Calculations on Ni2PdS4 [Cmmm] (at 6 GPa) with optB88-vdW yield a volume per atom of 15 Å³/atom.
Calculations on Ir2MoNi2W3 [Fmm2, #42] with DFT (PBEsol) yield a volume per atom of 14 Å³/atom.
With r2SCAN meta-GGA, we obtain for AlCNTi3 MAX phase [P-3m1, #164] a volume per atom of 12 Å³/atom.
With SCAN, we obtain for BaMg2N2 [P-3m1, #164] a volume per atom of 16 Å³/atom.
With mBEEF, we obtain for rhombohedral CuLaO3 a volume per atom of 12 Å³/atom. In experiments on it, the volume is 11.54 Å³/atom (diffraction).
Calculations on BiInS6Sb2 [Cm, #8] (P = 2 GPa) with rVV10 yield a volume per atom of 24 Å³/atom.
Calculations on Hg2Pb5S6Se [Imm2, #44] with HSE06 hybrid DFT yield a volume per atom of 33 Å³/atom.
Calculations on K2MgNa2P4Zn3 [Fmm2, #42] (+3% [100] uniaxial strain) with GAM yield a volume per atom of 23 Å³/atom.
With HSEsol, we obtain for Cu2GaTi [P4/mmm, #123] (remark: doubtful: it relaxed to a cell whose proportions differ from the given one's by over 8%) a volume per atom of 14 Å³/atom.
With r2SCAN+D3(BJ), we obtain for Mo3SSe7W [P3m1, #156] (P = 6 GPa) a volume per atom of 18 Å³/atom.
Calculations on CsNaO2Pd [C2/m, #12] with DFT (PBEsol) yield a volume per atom of 19 Å³/atom.
With PET-MAD-S 1.6 (machine-learned potential), we obtain for chalcopyrite CuInS2 [I-42d, #122] (-1.5% biaxial strain parallel to (001)) a volume per atom of 21 Å³/atom. When unstrained CuInS2 (I-42d) is measured, the volume is 21.20 Å³/atom (diffraction).
Calculations on ZnO [R3m] with DFT (PBEsol) yield a volume per atom of 12 Å³/atom. As measured, ZnO (P63mc) has a volume of 11.90 Å³/atom (293 K, diffraction).
With HISS, we obtain for B4Ta2V [Immm, #71] a volume per atom of 10 Å³/atom.
With rVV10, we obtain for Pt3S3Se2Te [P3m1, #156] a volume per atom of 21 Å³/atom.
Calculations on NOV [I41md, #109] with optB88-vdW yield a volume per atom of 11 Å³/atom.